Formula	Symmetry	System	Theory	Remark	Mean atomic volume [Å³/atom]	measured
ordered Rb₀.₅K₀.₅C	P1̄	-	HSE06	-	27.9	-
SrFeHgGa2	P4/mmm	-	SevenNet-0 (machine-learned potential)	not the ground state	22.1	-
Ni₂PtMo₆	P3̄m1	-	PBEsol	-	14.4	-
W₄Ta	I4/m	-	r2SCAN	-	16.2	-
Ir₂NiGe₂	P4/mbm	at 5 GPa	GAM	-	14.0	-
Bi₂Sb₂S₃	R3̄m	-	r²SCAN+D3(BJ)	-	27.6	-
HfPt6Ag	Amm2	-	PBEsol	-	15.5	-
BiLa₂AsO₄Te₂	Amm2	-	SevenNet-l3i5 (machine-learned potential)	-	20.8	-
ZnAgGd₂	P4/mmm	-2% biaxial strain in the (001) plane	PBEsol	-	22.4	-
Ni₈Co₄Fe	C2/m	at 6 GPa	r2SCAN	-	10.4	-
Cu₃BaO₄	Cmmm	-0.75% uniaxial strain along [100]	r2SCAN	doubtful: the cells may be in different spin or electronic states, so their differences needn't come from the stated change	15.0	unstrained Cu3BaO4 (Cmmm): volume 14.97 Å³/atom (diffraction)
TaLa₂MgO₆	R3̄	-3% biaxial strain in the (11-20) plane	PBEsol	-	12.0	-
Pb₅Sn₃O₈	I4mm	-	r2SCAN	-	19.7	-
Sc₂NAs	R3̄m	-	OFR2	-	15.2	-
Pb₄SbAsBr₂	I4̄m2	+4.5% biaxial strain in the (001) plane	PBEsol	-	33.5	-
NiKO₆I	P312	-	LC-ωPBE	-	14.2	-